DFT results

Formula, Space group, System, Functional, Average volume per atom [Å^3/atom], experiment
Bi2 O1 Sr4, I4/mmm, -, PBE, 32, -
Ru1 Sn4 Sr1, I4/mcm, -, r2SCAN, 27, -
CsBaTa2S6, P-3m1, -, r2SCAN, 25, -
Si2B11O10S7, P3, -, r²SCAN+rVV10, 13, -
Cu2 Ir3 Sr1, P6/mmm, -, r2SCAN, 17, -
Be5 Co1 Pd4, P4/mmm, -, r2SCAN, 11, -
CsBi2Fe2O7, P312, -, r²SCAN+U, 17, -
Cu2Be, Pnma, no spin, r2SCAN, 10, -
Au1 Mn1, P4/mmm, -, r2SCAN, 16, -
rhombohedral BiFeO₃, R3c, -, r2SCAN, 12, "volume 12.40 Å³/atom (10 K, diffraction)"
Ca1 K1 Sb1, P4/nmm, -, PBE, 40, -
orthorhombic LaMnO₃, -, -, r²SCAN+U, 12, volume 12.14 Å³/atom (diffraction)